Computed values

crystal, symmetry, method, remark, magnetic moment [μB per atom], experiment
GeTe₂, I-42d, HSEsol, -, 0.00, -
Ta2NbC3, Immm, r2SCAN, -, 0.00, -
Cu₂GeTe₂S, Cc, r2SCAN+rVV10, -, 0.00, -
Li6UO6, R-3m, r2SCAN, -, 0.00, -
NbO₂F, Cc, r2SCAN, -, 0.00, -
InTeCl, P2₁/c, r2SCAN+rVV10, -, 0.00, -
Li₂RbP, Pmmn, r2SCAN+rVV10, -, 0.00, -
langasite-type Ga₂Ca₃Ge₄O₁₄, -, r2SCAN, -, 0.00, -
Ga₂Te₃, Cc, vdW-DF-cx, -, 0.00, -
Nb3Mo3AlSn, R3, r2SCAN+rVV10, -, 0.00, -
Al₅As₃S₃, Pmm2, r2SCAN+rVV10, -, 0.00, -
Co₃SmB₂, P6/mmm, PBEsol, 4f moments left out, 0.00, "saturation moment per atom 0.03 μB (powder, 4.2 K, magnetization in fields to 5 T)"
In₂CuSe₄, Fd-3m, r2SCAN+rVV10, -, 0.00, -
Ba5Ga6O14, Cmc21, HSE06, -, 0.00, -
InZnLiF₆, P321, r2SCAN, -, 0.00, -
AlCo₂U₂, P4/mbm, r2SCAN, -, 0.62, -